DFT results

| formula | space group | case | theory | remark | result | experimental value |
|---|---|---|---|---|---|---|
| LaNi4Rh | Cmmm | - | DFT (r2SCAN) | - | E$_{form}$ of the lowest-energy stoichiometric antisite pair 0.22 eV | - |
| Be$_{2}$GeSiN$_{4}$ | Pc | - | r2SCAN+rVV10 | - | cell volume per atom 9 A^3/atom | - |
| Cu$_{7}$PbSr$_{8}$F$_{32}$ | Immm | - | r2SCAN+U | - | volumetric mass density 4.66 g/cm^3; energy above the lowest-energy combination of other phases 23 meV per atom | - |
| orthorhombic NiMnSi(210) | - | - | DFT (r2SCAN) | - | DFT-r2SCAN adsorption energy of atomic hydrogen -0.70 eV; energy of adsorption of CH$_{3}$ (r²SCAN meta-GGA) 0.73 eV; r2SCAN adsorption energy of H relative to that of CH$_{3}$ -1.43 eV | - |
| silicon disulfide | P2$_{1}$/c | - | r2SCAN+rVV10 | - | E$_{f}$ -0.8 eV/atom | SiS2 (Ibam): formation enthalpy = -250 kJ/mol (298 K, thermochemical tables) |
| La24BiGa7O48 | Cm | - | r2SCANh | - | volumetric mass density 6.26 g/cm^3; energy above the lowest-energy combination of other phases 13 meV per atom | - |
| Mg2HfS4 | Pnma | - | hybrid DFT (HSE06) | - | calculated E$_{g}$^dir 3.41 eV | - |
| MgTb$_{2}$ | I4/mmm | - | r2SCAN+rVV10 | 4f moments left out | magnetic moment per atom 0.3 μB/atom | - |
| Cd3(BO3)(PO4) | Pna21 | - | DFT (r2SCAN) | - | volumetric mass density 5.45 g/cm^3; energy above the lowest-energy combination of other phases -12 meV per atom; cohesive energy E$_{c}$ 4.72 eV/atom | - |
| Fe3Pt7 | C2/m | (11-1) surface | DFT (r2SCAN) | - | ΔE$_{ads}$ of undissociated H$_{2}$S at the r²SCAN level -0.60 eV | - |
| TaCo3Ga2 | P-3m1 | - | DFT (r2SCAN) | - | E$_{f}$ -0.3 eV/atom | - |
| Zr4AlN2 | Cmcm | interstitial He | DFT (r2SCAN) | - | binding energy for single-He insertion -3.01 eV; relaxation volume Ω$_{rel}$ of an interstitial helium atom 5.4 Å^3; net spin moment change of the simulation cell after inserting one helium atom 0.00 μB | - |
| Mn$_{3}$LiO$_{6}$ | Cm | - | DFT (r2SCAN) | - | largest local moment 3.14 μB; μ$_{0M}$ 0.00 T; energy of the lowest non-ferromagnetic order relative to the ferromagnetic state -32 meV per magnetic atom | - |
| AsPO5 | P212121 | - | DFT (r2SCAN) | - | shear modulus μ 76 GPa; Young's modulus 189 GPa | - |
| Cd$_{2}$Si$_{2}$SbAs$_{3}$(10$\bar{1}$) | C2 | - | r2SCAN+rVV10 | - | surface energy per unit area 0.8 J/m^2 | - |
| AlMg$_{2}$CuSe$_{4}$ | Pmn2$_{1}$ | carriers: holes | HSE06 with spin-orbit coupling where it matters, at 300 K | - | m*$_{DOS}$,h (HSE06) 1.75 mₑ | - |